Simulation summary

Calculations on Al3 Au1 Co1 (space group No. 156) with PBEsol yield an electronic density of states near the Fermi level (within about 0.4 eV) of 0.266 states/eV per atom.
Calculations on a vanadium-for-Zr substitution (next to 5 C and 1 N) in C1 N1 Ti1 Zr1 (space group No. 99) (25% V doping) with LDA yield an electronic density of states near the Fermi level (within about 0.4 eV) of 0.329 states/eV per atom.
With PBE, we obtain for rocksalt hafnium(IV) carbide an electronic density of states near the Fermi level (within about 0.4 eV) of 0.134 states/eV per atom, a Voigt–Reuss–Hill shear modulus of 185.0 GPa, a VRH Young's modulus of 441.6 GPa, a c<sub>11</sub> of 512.4 GPa, a c<sub>12</sub> of 103.8 GPa and a c<sub>44</sub> of 173.2 GPa. As measured, it has a shear modulus of 193 GPa (300 K), a Young's modulus of 464 GPa, a C11 of 500 GPa (B1 NaCl, 298 K), a C12 of 114 GPa (B1 NaCl, 298 K) and a C44 of 180 GPa.
Calculations on Pt substituting for Ir in LiIr (space group P-6m2) (1 in 18) with PBEsol yield an electronic density of states near the Fermi level (within about 0.4 eV) of 0.586 states/eV per atom.
Calculations on an Ag-for-Ru substitution in Ni1 Ru1 Si4 (space group No. 123) (1 in every 4 substituted) with LDA yield an electronic density of states near the Fermi level (within about 0.4 eV) of 0.282 states/eV per atom.
With r2SCAN+rVV10, we obtain for CoAg (space group P4/mmm) an electronic density of states near the Fermi level (within about 0.4 eV) of 0.585 states/eV per atom, a spin polarization ratio near the Fermi energy of -53.54 % and a largest single-site spin moment (m<sub>max</sub>) of 2.000 μB.
Calculations on a Sb-for-Ge substitution (next to 4 Si) in ordered Si<sub>0.5</sub>Ge<sub>0.4</sub>Sn<sub>0.1</sub> (space group No. 160) (8.33% Sb doping) with LDA yield an electronic density of states near the Fermi level (within about 0.4 eV) of 0.173 states/eV per atom.
Calculations on a neutral Ti vacancy (next to 6 N) in Ti3CN2 (space group P-3m1) (24-atom cell) with r2SCAN+D3(BJ) yield an electronic density of states near the Fermi level (within about 0.4 eV) of 0.231 states/eV per atom.
With LDA, we obtain for LaCu2Ge2 (space group I4/mmm) an electronic density of states near the Fermi level (within about 0.4 eV) of 0.269 states/eV per atom.
Calculations on Cl substituting for Se in ZrSeTe (space group P-3m1) (1 in 8) with PBE+D3(BJ) yield an electronic density of states near the Fermi level (within about 0.4 eV) of 0.309 states/eV per atom.
Calculations on C2 Ge1 Si2 (space group No. 160) with LAK yield an electronic density of states near the Fermi level (within about 0.4 eV) of 0.118 states/eV per atom.
Calculations on a neutral interstitial H atom in anti-rutile dititanium nitride (24-site supercell) with TPSS yield an electronic density of states near the Fermi level (within about 0.4 eV) of 0.486 states/eV per atom.